{"compound": "ZrSnPtSe6", "space_group": "P3m1", "system": "+2% biaxial strain in the (0001) plane", "method": "HSE06+D3", "volume [Å³ per atom]": 24.9}
{"compound": "Ni3Pt4Cu", "space_group": "P4/mmm", "method": "PBEsol+DMFT", "largest lasting moment of a d shell in the paramagnet [μB]": 0.366, "largest instantaneous moment of a d shell [μB]": 1.068, "mass enhancement of the quasiparticles": 1.554}
{"compound": "Ni2CoAl3", "space_group": "P3m1", "method": "WC", "density of states within about 0.2 eV of the Fermi level [states/eV per atom]": 0.723, "spin polarisation near the Fermi level [%]": -39.14, "largest spin moment on one atom [μB]": 1.309}
{"compound": "YSb2O4Cl", "space_group": "P4/mmm", "method": "MACE-MPA-0 (machine-learned potential)", "shear modulus (Hill average) [GPa]": 38.77, "Young's modulus (Hill average) [GPa]": 100.4, "elastic constant C11 [GPa]": 182.3, "elastic constant C12 [GPa]": 98.90, "elastic constant C13 [GPa]": 36.30, "elastic constant C33 [GPa]": 94.91}
{"compound": "Ta5Cr4", "space_group": "I4/mmm", "system": "under biaxial strain of -3% in the (110) plane", "method": "DFT-PBEsol", "volume [Å³ per atom]": 14.4}
{"compound": "MgPd5Al4", "space_group": "P4/mmm", "method": "r2SCAN-L", "formation energy [eV per atom]": -0.80}
{"compound": "Li3VO4", "space_group": "I4/mmm", "experiment": "Li3VO4 (Pmn21): volume = 10.65 Å³/atom (diffraction)", "method": "DFT-r2SCAN", "volume [Å³ per atom]": 8.0}
{"compound": "AuZn5", "space_group": "F-43m", "method": "DFT-PBEsol", "volume [Å³ per atom]": 14.5}
{"compound": "C5H12Se4", "space_group": "I-4", "method": "DFT-HSE06", "theoretical smallest direct gap [eV]": 4.701}
{"compound": "Na2TlInCl4", "space_group": "Imma", "method": "DFT-r2SCAN", "mean electron effective mass [electron masses]": 0.55}
{"compound": "Re4Fe2PtNi3", "space_group": "P4mm", "method": "DFT-r2SCAN", "density of states within about 0.2 eV of the Fermi level [states/eV per atom]": 0.835, "spin polarisation near the Fermi level [%]": 10.69, "largest spin moment on one atom [μB]": 2.677}
{"compound": "BaCaSb", "space_group": "P4/nmm", "method": "DFT-HSE06", "volume [Å³ per atom]": 37.3}
{"compound": "Ru2PtPdNi4", "space_group": "Pmm2", "system": "under biaxial strain of -2% in the (010) plane", "method": "DFT-PBEsol", "volume [Å³ per atom]": 12.1}
{"compound": "W3S2Se4", "space_group": "P3m1", "system": "+1% uniaxial strain along [11-20]", "method": "HLE16", "hole mass (harmonic mean over directions) [m_e]": 0.810}
{"compound": "VSnS2Se2", "space_group": "Pm", "method": "rev-vdW-DF2", "net magnetic moment [μB per atom]": 0.10}
{"compound": "KZnAs", "space_group": "P63/mmc", "system": "in the unit cell of RbZnAs", "method": "DFT-r2SCAN", "mean electron effective mass [electron masses]": 0.07}
{"compound": "MgZnS2", "space_group": "P1", "system": "P1 order", "method": "PET-OMAD-S (machine-learned potential)", "energy relative to the Cm order [meV/atom]": 2.628}
{"compound": "NiCu4", "space_group": "P42/m", "experiment": "Cu0.8Ni0.2 (alloy): band gap = 0 eV (metallic, no gap)", "method": "SCAN", "theoretical band gap [eV]": 0.00}
{"compound": "MgVN2", "space_group": "P63/mmc", "method": "PET-OMat-S (machine-learned potential)", "remark": "without LO-TO splitting", "highest zone-center phonon frequency [cm⁻¹]": 737}
{"compound": "VReSe3Te", "space_group": "Pm", "system": "under biaxial strain of -1% in the (001) plane", "method": "rev-vdW-DF2", "volume [Å³ per atom]": 21.3}
{"compound": "BeCu2GeS4", "space_group": "I-4", "system": "under biaxial strain of -0.5% in the (001) plane", "method": "DFT-HSE06", "theoretical smallest direct gap [eV]": 2.548, "median energy of the optical transitions [eV]": 7.056, "energy relative to the unstrained cell [meV/atom]": 0.332, "mean in-plane stress, positive in tension [GPa]": -0.582}
{"compound": "Mo2W5", "space_group": "R-3m", "method": "DFT-PBEsol", "density of states within about 0.2 eV of the Fermi level [states/eV per atom]": 0.512, "shear modulus (Hill average) [GPa]": 145.9, "Young's modulus (Hill average) [GPa]": 378.2, "elastic constant C11 [GPa]": 499.6, "elastic constant C12 [GPa]": 210.0, "elastic constant C13 [GPa]": 221.2}
{"compound": "Mg2HgZnSe3S", "space_group": "Cm", "system": "external pressure of 1.5 GPa", "method": "DFT-PBEsol", "theoretical smallest direct gap [eV]": 1.279}
{"compound": "Lu2SbTe", "space_group": "Fd-3m", "method": "PET-MAD-S 1.6 (machine-learned potential)", "shear modulus (Hill average) [GPa]": 36.82, "Young's modulus (Hill average) [GPa]": 93.32, "elastic constant C11 [GPa]": 173.2, "elastic constant C12 [GPa]": 13.63, "elastic constant C44 [GPa]": 20.64, "Poisson's ratio (Hill average)": 0.267}
{"compound": "cubic cesium lead bromide", "system": "[110] axis strained uniaxially by +0.5%", "experiment": "unstrained CsPbBr3 (Pnma): hole mass = 0.24 m_e (single crystal, angle-resolved photoelectron spectroscopy)", "method": "DFT (LDA)", "hole mass (harmonic mean over directions) [m_e]": 0.106, "energy relative to the unstrained cell [meV/atom]": 0.039, "uniaxial stress, positive in tension [GPa]": 0.063}
{"compound": "cesium sodium scandium chloride double perovskite", "space_group": "Fm-3m", "system": "in the unit cell of Cs2NaTbCl6", "method": "PBEsol+U+D3(BJ)", "shear modulus (Hill average) [GPa]": 11.10, "Young's modulus (Hill average) [GPa]": 27.18, "elastic constant C11 [GPa]": 34.47, "elastic constant C12 [GPa]": 7.46, "elastic constant C44 [GPa]": 9.73}
{"compound": "orthorhombic magnesium silicon nitride", "space_group": "Pna21", "system": "external pressure of 6 GPa", "method": "LAK", "mean electron effective mass [electron masses]": 0.38}
{"compound": "Sc2SnTe", "space_group": "I-42d", "method": "DFT-PBEsol", "volume [Å³ per atom]": 34.5}
{"compound": "SnCdTeSe", "space_group": "P4/mmm", "system": "external pressure of 2 GPa", "method": "DFT-r2SCAN", "theoretical band gap [eV]": 0.00}
{"compound": "Pu2SOF2", "space_group": "P-4m2", "method": "DFT-PBEsol", "formation energy [eV per atom]": -2.85}
{"compound": "C10H18Br2N4S2Sn", "space_group": "P-1", "method": "MACE-MPA-0+D3(BJ) (machine-learned potential)", "formation energy [eV per atom]": -0.25}
{"compound": "Ge7S2SeTe4", "space_group": "R3m", "method": "DFT-r2SCAN", "theoretical smallest direct gap [eV]": 0.683}